crystal  space group  case  theory  remark  result  observed
Na2LiSbS4  P-42m  -  DFT (PBEsol)  doubtful  hole effective mass (harmonic mean over directions) 3.803 m₀  -
Zr6Sn2O  Fm-3m  -  DFT (PBEsol)  without LO-TO splitting  maximum zone-center phonon frequency (no LO-TO splitting) 422 1/cm  -
Cu2HgCl3I  P1  -  PET-OMAD-S (machine-learned potential)  -  VRH shear modulus G 7.08 GPa; Young's modulus E in the Hill approximation 19.09 GPa; highest Gamma-point phonon wavenumber of the calculated cell 249.8 1/cm; VRH Poisson's ratio 0.349; polycrystalline longitudinal elastic wave velocity vl 2.425 km/s; aggregate shear-wave velocity VS 1.167 km/s  -
Mg3SnTe4  I-42m  -  B1WC  -  calculated minimum direct band gap 2.240 eV  -
YIn2AlN4  Cmmm  -  HSE06 hybrid DFT  -  calculated minimum direct band gap 1.534 eV  -
HfTiAg2  P4mm  -  r2SCAN+SOC  -  V/N 18.1 Å^3/atom  -
YFClI  R3m  -  rVV10  doubtful  hole effective mass (harmonic mean over directions) 0.655 m₀  -
AgF2H  P63/mmc  -  DFT (PBEsol)  doubtful  hole effective mass (harmonic mean over directions) 5.343 m₀  -
LiGeP  P3m1  -  DFT-LDA  without LO-TO splitting  maximum zone-center phonon frequency (no LO-TO splitting) 368 1/cm  -
PtAu2  P-3m1  -  HISS  -  lowest q = 0 optical phonon frequency ν_opt (minus sign if imaginary) 51.11 1/cm  -
Hf3Si  Pm-3m  at the lattice parameters of Ti3Si  HSE06 hybrid DFT  -  density of states N(E) averaged over approximately EF ± 0.2 eV 0.665 states/eV per atom; average band velocity magnitude at EF 4.589 10⁵ m/s  -
wurtzite MgSe  -  uniaxial strain ε = +1.5% along [11-20]  DFT (PBEsol)  -  E(ε) − E(0) 0.709 meV atom⁻¹; σ (uniaxial, tension positive) 0.584 GPa  -
Co2VSi3  P-4m2  -  HSE06 hybrid DFT  -  compression modulus 205 GPa  -
hexagonal close-packed Ti  -  -  DFT (PBEsol)  -  V/N 16.7 Å^3/atom  volume = 17.66 Å³/atom (diffraction)
galena (PbS)  -  uniaxial strain ε = -0.5% along [110]  DFT-LDA  -  E(ε) − E(0) 0.144 meV atom⁻¹; σ (uniaxial, tension positive) -0.246 GPa  -
β-ZrSi  Cmcm  -  DFT-LDA  -  formation energy -1.03 eV/atom  ZrSi (phase not stated): formation enthalpy = -155 kJ/mol, or -0.802 eV/atom (298 K)